First-principles data

Compound, Symmetry, Case, Functional, Remark, Computed energy band gap [eV], observed
Ga₂Ni, "P4/mmm, tetragonal", -, LDA, -, 0.0, -
In2Au2Sn3, I4/mmm, +0.5% uniaxial strain along [010], PBEsol, -, 0.0, -
RuCrV₆, "Cmmm, orthorhombic", at 20 GPa, r2SCAN, -, 0.0, -
Al₄Ni₅W, "P4/mmm, tetragonal", "+3% biaxial strain in the (001) plane, other dimensions held", HSE06, -, 0.0, -
Mg₅Hg₂S₄Se₃, "R3m, rhombohedral", +4.5% biaxial strain in the (11-20) plane, HSE06, -, 0.9, -
VNbWRu3, P4mm, +1.6% biaxial strain in the (001) plane, LDA, -, 0.0, -
BiGaO, "R-3m, rhombohedral", on the lattice of FeBiO, GAM, -, 0.0, -
α-Y₂Si₂O₇, "P-1, triclinic", -1% uniaxial strain along [001], HSE06, -, 6.5, -
V₄N, "Pm-3m, cubic", on the lattice of Mn4N, r2SCAN, -, 0.0, -
InMg₂NaSe₄, "C2, monoclinic", -, HSE06, -, 2.7, -
BaSnF6, Fm-3m, "+1.6% biaxial strain in the (111) plane, other dimensions held", evGW@r2SCAN, -, 11.8, -
AlCd₄Hf₅, "P4/mmm, tetragonal", +1% biaxial strain in the (001) plane, HISS, -, 0.0, -
bcc Ta, -, -0.5% biaxial strain in the (111) plane, HSE06, -, 0.0, "unstrained Ta (Im-3m): band gap = 0 eV (a metal, no gap)"
Ru3Co2, I4/mmm, -1.2% uniaxial strain along [001], r2SCAN, doubtful: it relaxed to a cell whose proportions differ from the given one's by over 8%, 0.0, -
PbCsH, "P2₁/m, monoclinic", -, HSE06, -, 0.7, -
Au₄Pd₃Hf₂, "C2/m, monoclinic", -, HSE06, -, 0.0, -
MoNbSe₄, "Pm, monoclinic", -, GFN1-xTB (tight binding), -, 0.0, -
Sc₄Pb₂BaO₉, "R-3m, rhombohedral", -, RS-DDH, -, 3.5, -
C₂₄H₁₆F₄I₂N₂, "P-1, triclinic", "+2.4% uniaxial strain along [010], other dimensions held", vdW-DF-cx, -, 3.1, -
MoSe₂, "P-6m2, hexagonal", at 1.5 GPa, HSE06+D3, -, 1.7, "MoSe2 (P-6m2): optical gap = 1.64 eV (film, 1 layer, 12 K, micro-photoluminescence)"
AsAl2CNO, R-3m, -, r2SCAN, -, 0.0, -
Fe3PtNi4, C2/m, -4.5% biaxial strain in the (010) plane, HSE06, -, 0.0, -
Os₂U, "Fd-3m, cubic", -, HSE06, -, 0.0, -
InAg₂Gd, "P4/mmm, tetragonal", P4/mmm order with 33% unlike pairs, HISS, -, 0.0, -
C₂Si₃, "Imma, orthorhombic", at 3 GPa, r2SCAN, -, 0.0, -
Fe₄LaCaGe₄, "P4/mmm, tetragonal", on the lattice of CaLaRu4Ge4, r2SCAN, -, 0.0, -
NbHfGe₂, "P-6m2, hexagonal", at 5 GPa, PBEsol, -, 0.0, -
CuAg₂PS₄, "Aem2, orthorhombic", -, HSE06, -, 2.3, -
ZrB₁₂, "Fm-3m, cubic", +1.2% biaxial strain in the (111) plane, HSE06, -, 0.0, "unstrained ZrB12 (Fm-3m): band gap = 0 eV (a metal, no gap)"
AgRuF₆, "P-31c, trigonal", -, GW (G0W0 from HSE06), -, 4.9, -
Al₂NbZr₃N₂, "P3m1, trigonal", -, PBEsol, -, 0.0, -
NbN, I41md, -, PBEsol0, -, 1.5, "NbN (Fm-3m): band gap = 0 eV (a metal, no gap)"